Computed values

At the PET-OMat-S (machine-learned potential) level, tetragonal VRuMn2 (#123) (remark: not the ground state) shows an elastic constant C11 of 156.0 GPa, an elastic constant C12 of 223.3 GPa, an elastic constant C13 of 148.3 GPa, an elastic constant C33 of 221.4 GPa and an elastic constant C44 of 80.11 GPa.
According to DFT-r2SCAN, L12 Ag3In has a V/N of 18.4 A^3/atom. As measured, Ag3In (Pm-3m) has a volume of 17.79 Å³/atom (diffraction).
According to MACE-MPA-0 (machine-learned potential), trigonal CoAg4Cu3 (#156) has an elastic constant C44 of 27.95 GPa, a Voigt-Reuss-Hill Poisson ratio ν_VRH of 0.350, a longitudinal sound velocity v_l (polycrystalline) of 4.041 km/s, a transverse wave speed c_T in a polycrystalline solid of 1.940 km/s and a Θ_D (elastic) of 262.7 K.
According to DFT-PBEsol, orthorhombic BeCu2SiSe4 (#42) (remark: doubtful: it relaxed to a cell whose proportions differ from the given one's by over 8%) has a V/N of 19.5 A^3/atom.
At the DFT-r2SCAN level, orthorhombic LaAuOS (#67) shows a ΔE_f of -2.25 eV per atom.
According to PET-OMat-S (machine-learned potential), orthorhombic AuNi2Sn2 (#51) has a bulk modulus B_0 of 118 GPa.
According to SevenNet-0 (machine-learned potential), cubic Cd2Gd (#227) has a VRH shear modulus G of 14.06 GPa, a Hill-averaged Young's modulus of 38.09 GPa, an elastic constant C11 of 61.57 GPa, an elastic constant C12 of 34.71 GPa, an elastic constant C44 of 14.49 GPa and a Voigt-Reuss-Hill Poisson ratio ν_VRH of 0.355.
At the DFT (LDA) level, CoNiAlSi2 (Pm) (remark: doubtful: it includes the strain energy of another functional's geometry) shows a total energy with respect to the P2/c-ordered phase of 1.766 meV atom⁻¹.
At the DFT-HSE06 level, monoclinic LaAuS2 (#7) (remark: doubtful) shows a V/N of 28.6 A^3/atom.
At the DFT-PBEsol level, monoclinic Ta4Pd3Au (#6) (+1% biaxial strain in the (100) plane) shows a near-Fermi-level density of states (DOS, window half-width ≈ 0.2 eV) of 0.666 states/eV per atom.
At the HSE12 level, tetragonal RbCuMnTe2 (#119) shows a magnetic moment per atom of 1.00 μB per atom.
At the PET-OMat-S (machine-learned potential) level, monoclinic Ba3Ag3AuIn2 (#8) (-0.5% biaxial strain in the (100) plane) shows a V/N of 31.0 A^3/atom.
According to HISS, rhombohedral MgAlAsSe (#160) has a theoretical band gap E_g of 3.03 eV.
At the DFT-r2SCAN level, monoclinic La2Sc4P2S (#8) shows a V/N of 23.2 A^3/atom.
At the MACE-MPA-0+D3(BJ) (machine-learned potential) level, Na2MnSiSe4 (P-4) (remark: doubtful: it relaxed to a cell whose proportions differ from the given one's by over 8%; without LO-TO splitting) shows a highest optical phonon frequency at Γ of 429 1/cm.
At the DFT-HSE06 level, trigonal Nb3CrAl2Si2 (#156) shows a V/N of 16.5 A^3/atom.